First-principles data

Within PBEsol, an atomically thin sheet of tantalum selenide TaSe₂ is found to have a density of states within about 0.2 eV of the Fermi energy of 0.790 states/eV per atom and a mean in-plane stiffness (2D Young's modulus) of 91.21 N/m.
the Fe-Co-Cd-Pb compound FeCoCdPb (P4mm, No. 99) was studied in PBEsol, where its density of states within about 0.2 eV of the Fermi energy equals 1.091 states/eV per atom, its mean magnitude of the group velocity on the Fermi surface equals 2.586 10⁵ m/s, its spin polarization around the Fermi energy equals -63.91 % and its largest atomic spin magnetic moment equals 2.592 Bohr magnetons.
FeB (Cmcm) was studied in PBE, where its density of states within about 0.2 eV of the Fermi energy equals 0.783 states/eV per atom, its mean magnitude of the group velocity on the Fermi surface equals 2.675 10⁵ m/s, its spin polarization around the Fermi energy equals -47.30 % and its largest atomic spin magnetic moment equals 1.323 Bohr magnetons. As measured, FeB (Pnma) has an ordered moment of 1.1 μB (for Fe, 4 K, magnetisation).
the Ru-Ir compound Ru₅Ir (R32, No. 155) (-2% [112̄0] uniaxial strain) was studied in vdW-DF-C09, where its density of states within about 0.2 eV of the Fermi energy equals 0.825 states/eV per atom, its strain energy per atom equals 9.090 meV per atom and its uniaxial stress (+ tensile, − compressive) equals -11.19 GPa.
An atomically thin sheet of NbSSe (same cell size and shape as MoSSe) was studied in PBE, where its density of states within about 0.2 eV of the Fermi energy equals 0.946 states/eV per atom.
Within PBEsol, the hafnium nitride Hf₂N (P4₂/mnm, No. 136) (+1% (001) biaxial strain) is found to have a density of states within about 0.2 eV of the Fermi energy of 0.414 states/eV per atom, a strain energy per atom of 4.017 meV per atom and a mean in-plane stress (negative in compression) of 4.253 GPa.
Within WC, tetragonal WSi₂ is found to have a density of states within about 0.2 eV of the Fermi energy of 0.086 states/eV per atom.
the lead zirconium niobium oxide Pb₂ZrNbO₆ (P4mm, No. 99) was studied in r2SCAN, where its density of states within about 0.2 eV of the Fermi energy equals 0.255 states/eV per atom.